- Ni3Pt3Rh4Ir2O18 [P3]: r2SCAN+U (remark: without LO-TO splitting) top optical phonon 627 cm⁻¹
- InGa3N4 [P-43m], temperature: 300: HSE06 hybrid DFT lattice thermal conductivity in its best direction at 300 K by the Boltzmann equation in HSE06 95.98 W/(m K), mean lattice thermal conductivity with one isotope of each element at 300 K by the Boltzmann equation in HSE06 108.65 W/(m K), share of the heat-carrying phonons' scattering that is by four-phonon collisions at 300 K by the Boltzmann equation in HSE06 4.0 %, free path beyond which half of the heat is carried at 300 K by the Boltzmann equation in HSE06 252.8 nm, lattice thermal conductivity along a at 300 K by the Boltzmann equation in HSE06 95.98 W/(m K), lattice thermal conductivity along b at 300 K by the Boltzmann equation in HSE06 95.98 W/(m K) [experiment: In0.25Ga0.75N (alloy, P63mc): thermal conductivity 2.8 W/(m K) (film, 608 nm, 295 K, time-domain thermoreflectance)]